At the HSE06+D3(BJ) level, trigonal Mo3VSe7Te (P3m1, #156) shows a highest spin moment of any atom of 1.377 μB.

At the PET-OMAD-S (machine-learned potential) level, Sr3Mg2 (P4/mmm) shows an elastic modulus C44 of 15.89 GPa, a Voigt-Reuss-Hill Poisson ratio ν_VRH of 0.236, a longitudinal sound speed in the polycrystalline material of 3.397 km/s, a shear sound speed (polycrystalline) of 1.996 km/s and a Debye temperature derived from elastic moduli of 194.9 K.

According to DFT-HSE06, the (10-10) surface of Ta2W9Mo (P-3m1) (3.9 Å film) has a density of states within about 0.2 eV of the Fermi energy of 0.552 states/eV per atom.

According to DFT-r2SCAN, cubic U3Pt3Sn4 (I-43d, #220) (remark: not the ground state) has a density of states within about 0.4 eV of the Fermi energy of 1.466 states/eV per atom, a spin polarization near EF of 38.27 % and a highest spin moment of any atom of 2.137 μB.

At the r2SCAN+D3(BJ)-ATM level, trigonal Ti6In2N (P-3m1, #164) shows a density of states within about 0.4 eV of the Fermi energy of 1.017 states/eV per atom.

According to DFT-r2SCAN, a (010)-oriented monoclinic CaSn2Se3 surface (C2/m, #12) (film 6.3 angstroms in thickness) has a γ_surf of 0.60 J/m^2.

At the DFT-PBEsol level, a neutral Se interstitial in tetragonal Co4AgSe8 (I-4m2, #119) (26-atom supercell, elemental reference states) shows a formation energy E_f of 0.73 eV.

At the rVV10 level, a sheet of Ta2BSe2 (R-3m) (1 layer) shows a work function of 5.29 eV.

According to DFT-PBEsol, TiZnBi (I4/mmm) has a density of states within about 0.2 eV of the Fermi energy of 0.650 states/eV per atom, a Voigt–Reuss–Hill shear modulus of 43.34 GPa, an E_Hill of 109.1 GPa, an elastic modulus C11 of 118.5 GPa, an elastic modulus C12 of 56.42 GPa and an elastic modulus C13 of 49.32 GPa.

At the r2SCAN+rVV10 level, a (110)-oriented tetragonal Y2ScAg surface (P4/mmm, #123) (film 4.9 angstroms in thickness) shows a work function of 2.88 eV.

According to PBEsol+DMFT, SrRh3Zn2 (P6/mmm) has a calculated bandgap energy of 0.00 eV.

According to mBJ, orthorhombic Sn2MgO3 (Pmn2_1, #31) has a median optical transition energy E_med of 4.561 eV.

At the DFT-r2SCAN level, Cr substituting for Sn in chalcopyrite ZnSnP2 (I-42d, #122) (1 of 8 replaced) shows a substitution energy E_sub of 0.74 eV.

According to DFT-HSE06, the (100) surface of BaRu2Ge2 (Fddd) (6.3 Å film) has a calculated bandgap energy of 0.00 eV.

At the DFT-HSE06 level, a (110)-oriented tetragonal TaCoCuAl surface (P4mm, #99) (film 6.0 angstroms in thickness) (remark: doubtful: it includes the strain energy of another functional's geometry) shows a γ_surf of 2.05 J/m^2.

At the PET-MAD-S 1.6 (machine-learned potential) level, tetragonal AgTeCl2F4 (I4/mmm, #139) shows an incompressibility of 42 GPa.

At the DFT-r2SCAN level, Na substituting for Cd in CdAl2SnO6 (R3) (1 in 7) (remark: doubtful: the moment doesn't fit the electron count, so bands are partly filled on this k-mesh) shows a net magnetic moment of the simulation cell (spin only) of 0.503 μB and a highest spin moment of any atom of 0.023 μB.

At the DFT-PBEsol level, Ba2HoSbO6 (Fm-3m) (remark: not the ground state) shows a length of lattice vector a of 8.393 Å. Experiment gives it a = 8.412 Å (neutron powder diffraction).

At the GW (G0W0 from r2SCAN) level, rhombohedral GaAlSe3 (R3c, #161) shows a calculated direct gap Eg,dir of 1.344 eV.

According to r2SCAN+SOC, a neutral missing Ba atom in tetragonal Ba2Au4Ga3Sn (P-4m2, #115) (simulation box of 30 atoms) has a density of states within about 0.4 eV of the Fermi energy of 0.431 states/eV per atom.

According to rMS-RPBEl, a (11-20)-oriented hexagonal Mg4IrPtSi2 surface (P-6m2, #187) (film 8.4 angstroms in thickness) has a work function of 4.08 eV.

At the DFT-r2SCAN level, triclinic LuSc5IrO12 (P1, #1) shows a Voigt–Reuss–Hill shear modulus of 78.31 GPa, an E_Hill of 204.4 GPa, a highest spin moment of any atom of 1.347 μB, a ΔH_mix relative to Sc6IrO12 (R-3) and Lu6IrO12 (R-3) of 3.028 meV per atom, a Voigt-Reuss-Hill Poisson ratio ν_VRH of 0.305 and a longitudinal sound speed in the polycrystalline material of 6.862 km/s.

At the DFT-HSE06 level, a (001) thin film of Ir2Ni (t_film ≈ 12 Å, surface ∥ parent {110}_cubic, outermost Ir → Rh) shows a calculated bandgap energy of 0.00 eV.

At the DFT-PBEsol level, a (110) thin film of Mg8La (t_film ≈ 14 Å, surface ∥ parent {100}_cubic, outermost Mg → Ca) shows a ⟨dNN⟩ of 3.169 Å, a z_max − z_min of the atomic positions of 12.44 Å and a first-neighbor distance from a substitutional site to the film's host atoms of 3.386 Å.